AuBiS₂ (P3m1) was studied in MACE-MPA-0 (machine-learned potential) (remark: without LO-TO splitting), where its top optical phonon equals 185 cm⁻¹.
LiBaTiH₆ (F-43m) was studied in PET-OMat-S (machine-learned potential) (remark: without LO-TO splitting), where its top optical phonon equals 1389 cm⁻¹.
Within PBE+D3(BJ), calcium nitride fluoride (P-3m1) (remark: without LO-TO splitting) is found to have a top optical phonon of 523 cm⁻¹.
Within MACE-MPA-0 (machine-learned potential), Ba2AlNbO6 (P4/mmm) (remark: without LO-TO splitting) is found to have a top optical phonon of 631 cm⁻¹.
TiS2 (P-3m1) was studied in optB88-vdW (remark: without LO-TO splitting), where its top optical phonon equals 361 cm⁻¹.
Within MACE-MPA-0+D3(BJ) (machine-learned potential), TaSbO₅ (Amm2) (remark: without LO-TO splitting) is found to have a top optical phonon of 874 cm⁻¹.
Within DFT (PBEsol), magnesium oxide (ε_[111] = +2%, uniaxial) (remark: without LO-TO splitting) is found to have a top optical phonon of 380 cm⁻¹. In the lab, unstrained MgO (rocksalt, Fm-3m) shows a highest zone-centre phonon of 396.5 cm⁻¹ (single crystal, 295 K, infrared reflectance).
Within SevenNet-l3i5+D3(BJ) (machine-learned potential), KLiTa₂O₆ (R3) (remark: without LO-TO splitting) is found to have a top optical phonon of 926 cm⁻¹.
Within PET-OMAD-S (machine-learned potential), InGa₂P₃ (P3m1) (-3.6% biaxial strain in (11-20), no Poisson relaxation) (remark: without LO-TO splitting) is found to have a top optical phonon of 401 cm⁻¹.
indium monosulfide (Pnnm) (+3.6% biaxial strain in (100), no Poisson relaxation) was studied in MACE-MPA-0 (machine-learned potential) (remark: doubtful: it relaxed to a cell whose proportions differ from the given one's by over 8%; without LO-TO splitting), where its top optical phonon equals 282 cm⁻¹. Measurements on unstrained InS (Pnnm) find a highest zone-centre phonon of 317.6 cm⁻¹ (single crystal, 300 K, Raman scattering).
Ba₃HfNb₂O₉ (P4/mmm) was studied in MACE-MPA-0 (machine-learned potential) (remark: without LO-TO splitting), where its top optical phonon equals 646 cm⁻¹.
Ge3Si (P63mc) was studied in r2SCAN meta-GGA (remark: without LO-TO splitting), where its top optical phonon equals 407 cm⁻¹.
LaZn3Si2 (P6/mmm) was studied in PET-MAD-S 1.6 (machine-learned potential) (remark: without LO-TO splitting), where its top optical phonon equals 312 cm⁻¹.
Within DFT (PBEsol), TiSi₃O₈ (Cmmm) (remark: without LO-TO splitting) is found to have a top optical phonon of 895 cm⁻¹.
Hf2NbTi3C6 (C2/m) was studied in MACE-MPA-0 (machine-learned potential) (remark: without LO-TO splitting), where its top optical phonon equals 690 cm⁻¹.
La10Ge3Si3 (P-62m) was studied in MACE-MPA-0 (machine-learned potential) (remark: without LO-TO splitting), where its top optical phonon equals 219 cm⁻¹.